First-principles data

HSE12s+SOC run on stannite Cu2HgGeS4 (space group I-42m), +2.25% shear strain between [001] and [110] finished: theoretical band gap = 1.4 eV; vs lab value: unstrained Cu2HgGeS4 (high-temperature orthorhombic, Pmn21): band gap 1.6 eV
HSE06 run on rhombohedral Al2Ga3P2Sb3 (space group R3m), strained +4.5% in shear between [11-20] and [1-100] finished: theoretical band gap = 0.5 eV
LDA run on orthorhombic GaZnScGe (space group Pmmm) finished: density of states within about 0.2 eV of the Fermi level = 0.396 states/eV per atom, mean Fermi velocity = 6.640 10⁵ m/s
PBEsol run on LaLuO3 (space group P-6m2) finished: theoretical smallest direct gap = 2.020 eV; vs lab value: LaLuO3 (perovskite, Pnma): optical gap 5.6 eV
PET-MAD-S 1.6 (machine-learned potential) run on Cs2KBr3 (space group P-3m1) finished: volume = 44 Å³/atom
PBEsol run on zircon-type VLuO4 (space group I4_1/amd), uniaxial [001] strain of +1.2% (remark: without LO-TO splitting) finished: highest zone-center phonon frequency = 903 cm-1; vs lab value: unstrained VLuO4 (I41/amd): highest zone-centre phonon 899 cm⁻¹ (Raman)
HSE06 run on rhombohedral Ti3Si4C7 (space group R3m) finished: mean electron effective mass = 0.77 m_e
TASK run on Na2B2ZrO6 (space group R-3m) finished: hole mass (harmonic mean over directions) = 1.714 m_e
PBEsol run on W3MoN4 (space group P-6m2) finished: density of states within about 0.2 eV of the Fermi level = 0.487 states/eV per atom, shear modulus (Hill average) = 169.8 GPa, Young's modulus (Hill average) = 445.6 GPa, elastic constant C11 = 671.3 GPa, elastic constant C12 = 205.0 GPa, elastic constant C13 = 267.2 GPa
r2SCAN run on tetragonal Ru2DyP2 (space group I4/mmm) (remark: without LO-TO splitting) finished: highest zone-center phonon frequency = 405 cm-1
PBEsol run on orthorhombic Ti2ZrO (space group Cmmm) finished: density of states within about 0.2 eV of the Fermi level = 0.634 states/eV per atom, mean Fermi velocity = 2.923 10⁵ m/s
PBEsol run on rhombohedral LuLi3Br6 (space group R3) finished: theoretical band gap = 4.4 eV